First-principles data

MoSi (#129)
functional: N12
V/N: 13.9 Å^3/atom

AgSrSCl (#129), -2.4% uniaxial strain along [001]
functional: r²SCAN
V/N: 22.9 Å^3/atom

BeZn2SeS2 (P3m1)
functional: r²SCAN
V/N: 18.9 Å^3/atom

Cu2CdSiSe4 (I-42m)
functional: LC-ωPBE
V/N: 21.8 Å^3/atom

GeSi₃O₈ (#12)
functional: GGA-PBEsol
V/N: 8.2 Å^3/atom

LaCoNiAs2 (I-4m2), -1% uniaxial strain along [001]
functional: r²SCAN
remark: doubtful: it relaxed to a cell whose proportions differ from the given one's by over 8%
V/N: 17.7 Å^3/atom

CuLuSi (#186), +2% biaxial strain in the (0001) plane
functional: r²SCAN+SOC
V/N: 17.3 Å^3/atom
lab value: unstrained CuLuSi (P63/mmc): volume 17.33 Å³/atom (diffraction)

Ga₄InAs₂Sb₃ (#44)
functional: HISS
V/N: 27.0 Å^3/atom